Simulation summary

TaPbSe2 (P-6m2, no. 187), -2% uniaxial strain along [11-20]
functional: GGA-PBE
average volume per atom: 24.6 Å3/atom
lab value: unstrained TaPbSe2 (P-6m2): volume = 23.96 Å³/atom (diffraction)

Ta4Co6RhCu (Cm, no. 8), -2.4% biaxial strain in the (100) plane
functional: SevenNet-l3i5 (machine-learned potential)
average volume per atom: 13.0 Å3/atom

Ag4AlVO6 (F222, no. 22)
functional: GGA-PBE
average volume per atom: 12.4 Å3/atom

ordered Hf0.75Zr0.25O2 (Amm2, no. 38)
functional: SevenNet-0 (machine-learned potential)
average volume per atom: 11.4 Å3/atom

rock-salt HfN (Fm-3m)
functional: PET-OMAD-S (machine-learned potential)
average volume per atom: 11.4 Å3/atom
lab value: volume = 11.53 Å³/atom (diffraction)

Ge5HfN8 (F-43m, no. 216)
functional: SevenNet-0 (machine-learned potential)
average volume per atom: 10.9 Å3/atom

ordered Mg0.5Cd0.5Se (P3m1, no. 156), P3m1 order with 38% unlike pairs
functional: PET-OMat-S (machine-learned potential)
average volume per atom: 28.4 Å3/atom

RuAl2 (P-3m1, no. 164)
functional: SevenNet-0 (machine-learned potential)
average volume per atom: 14.5 Å3/atom

Sr2ZrRuO6 (P4/mbm, no. 127), -1% uniaxial strain along [110]
functional: optB88-vdW
average volume per atom: 13.1 Å3/atom

cubic potassium antimonide
functional: PET-OMAD-S (machine-learned potential)
average volume per atom: 36.8 Å3/atom
lab value: volume = 38.29 Å³/atom (diffraction)

Lu4S5O (Cm, no. 8)
functional: GGA-PBE
average volume per atom: 21.0 Å3/atom

ordered PbSnS1.2Te0.8 (Cm, no. 8), -2.4% biaxial strain in the (100) plane
functional: GGA-PBEsol
average volume per atom: 26.9 Å3/atom